First-principles data

HISS run on Cu2ZnGeSe2S2 in Pmn21 finished: theoretical band gap by HISS = 1.93 eV, theoretical excess of the least direct gap over the band gap by HISS = 0.00 eV; vs observed: Cu2ZnGeSe2S2 (alloy, I-4): band gap = 1.69 eV (film, external quantum efficiency edge)
r²SCAN run on Gd1 O16 Ta1 Zr6 in I-4m2, No. 119 finished: formation energy = -3.6 eV per atom
r²SCAN+D4 run on Ge3P2Se3 in R3m finished: magnetic moment = 0.0 μB per atom
derived from HSE06, and from the study of self-trapping (r²SCAN, with the carrier's self-interaction removed), with any spin-orbit correction run on monoclinic hafnia in P21/c, No. 14 finished: theoretical band gap, with any spin-orbit shift, less the depth of the self-trapped electron's level = 4.92 eV
r²SCAN run on iridium diarsenide in P2/c, No. 13, (10-2) facet (remark: may be polar) finished: surface energy = 1.6 J/m²
r²SCAN+rVV10 run on Na3AlTe3 in P21/c finished: formation energy = -1.0 eV per atom
PBEsol run on C3 N3 Ta5 in C2/m, No. 12 finished: theoretical band gap = 0.0 eV
r²SCAN run on Mg1 Pt2 Te2 in R-3m, No. 166 finished: volume = 22 Å³ per atom
r²SCAN run on B2 Fe1 W2 in Immm, No. 71, (211) facet finished: surface energy = 3.1 J/m²
r²SCAN+rVV10 run on monoclinic gallium(III) selenide finished: shear modulus = 25 GPa, Young's modulus = 61 GPa; vs observed: Ga2Se3 (F-43m): Young's modulus = 60.5 GPa (Berkovich nanoindentation)
r²SCAN+rVV10 run on Bi1 Ca1 Ge1 H1 O1 Se3 in C2/m, No. 12 finished: volume = 22 Å³ per atom
RPBE run on C3 In2 Se6 Zr6 in P63/m, No. 176, (0001) facet, slab: large finished: adsorption energy of H by RPBE = 0.90 eV
HSE06 run on Hf3 In1 Ni4 Sn3 Ta1 in P-4m2, No. 115 finished: theoretical band gap = 0.5 eV
r²SCAN run on Hf2GeSeS4 in P21/m finished: formation energy = -1.4 eV per atom
r²SCAN run on ZrPt6Sn in Fm-3m finished: volume = 16 Å³ per atom
r²SCAN+rVV10 run on Co5 Ge5 Rb1 Sr2 in P4/nmm, No. 129 finished: density = 5.83 g/cm³, energy above competing phases = 47 meV/atom, cohesive energy = 4.12 eV/atom, states at Fermi level = 0.38 per eV per atom
derived from HSE06, and from the study of a defect (r²SCAN+rVV10, against HSE06's band edges) run on Ba2MgH6 in R-3m, Cs on Ba's site finished: distance of the dopant's acceptor level from the nearer band edge = 1.71 eV
HSE06 run on CdCoS2 in Pna21 finished: theoretical least direct gap = 3.24 eV, theoretical band gap with spin-orbit coupling = 3.04 eV
the RPA on formation and cohesion (on r²SCAN's orbitals) run on V4Mo3Tc in I4/mmm finished: formation energy by the RPA = -0.19 eV per atom
r²SCAN+rVV10 run on Ca4AgAsSe2 in I4/mmm finished: magnetic moment = 0.0 μB per atom
r²SCAN run on H1 K5 Mo3 O12 in P-1, No. 2 finished: magnetic moment = 0.0 μB per atom
r²SCAN run on Co21PdAl17Te2 in I4mm, (001) surface finished: adsorption energy of F by r2SCAN = 0.68 eV
r²SCAN run on Os2 P2 Th1 in P3221, No. 154, (10-11) facet finished: work function = 4.4 eV
r²SCAN+rVV10 run on Cd1 Cs2 Hf1 S4 in Fddd, No. 70 finished: theoretical band gap = 3.2 eV
r²SCAN run on CsNiCuAs2 in P4/nmm finished: magnetic moment = 0.0 μB per atom
HSE06 run on Ag1 Cu1 Sn1 Te4 Zn1 in I-4, No. 82 finished: theoretical band gap = 0.4 eV
r²SCAN+rVV10 run on Ba4 La1 S16 Sb1 Sr12 in P-1, No. 2, neutral sulfur-site vacancy finished: change of the net moment by a vacancy = 0.18 μB
r²SCAN run on C1 Ga1 Sc2 in P63/mmc, No. 194 finished: theoretical band gap = 0.0 eV
r²SCAN+U run on K2 La1 O10 Sb3 in P23, No. 195 finished: formation energy = -2.1 eV per atom
r²SCANh run on K3 Ni1 S2 in R-3c, No. 167 (remark: the magnetic order is undecided) finished: largest atomic moment = 0.90 μB, magnetisation = 0.06 T, lead of parallel spins over the best other order = 0.0 meV per magnetic atom
r²SCAN run on Dy4O5S in P2/m (remark: 4f levels left out) finished: theoretical least direct gap = 2.72 eV
r²SCAN run on Ba1 Se2 Sr3 Te2 in R-3m, No. 166, (01-12) facet finished: surface energy = 0.3 J/m²